Calculated properties

We ran HSE06 on tetragonal CaCuSF in P4/nmm, No. 129 and found that its calculated band gap is 2.91 eV.

We ran rev-vdW-DF2 on monoclinic Ge₃As₂P in C2/m, No. 12 and found that its calculated band gap is 0.32 eV.

Measurements on AlSb (zincblende, F-43m) find a band gap of 1.63 eV. We ran r2SCAN on wurtzite aluminium antimonide and found that its calculated band gap is 1.40 eV.

We ran r2SCAN on MgTiB4 in P6/mmm and found that its calculated band gap is 0.00 eV.

When rhombohedral Li₂Y₆N₇ in R-3m, No. 166 is calculated with PBEsol, the calculated band gap is 0.00 eV.

Experiment gives Si3N4 (P31c) an optical gap of 5.6 eV (powder, diffuse reflectance edge). When α-trisilicon tetranitride is calculated with HSE06, the calculated band gap is 6.14 eV.

Measurements on HfS2 (P-3m1) find a band gap of 2.02 eV (300 K, transmittance and thermoreflectance). We ran HSE06+D3 on 1T-HfS2 in P-3m1 and found that its calculated band gap is 1.59 eV.

When orthorhombic Na₅VS₄ in Pbca, No. 61 is calculated with HSE06, the calculated band gap is 2.77 eV.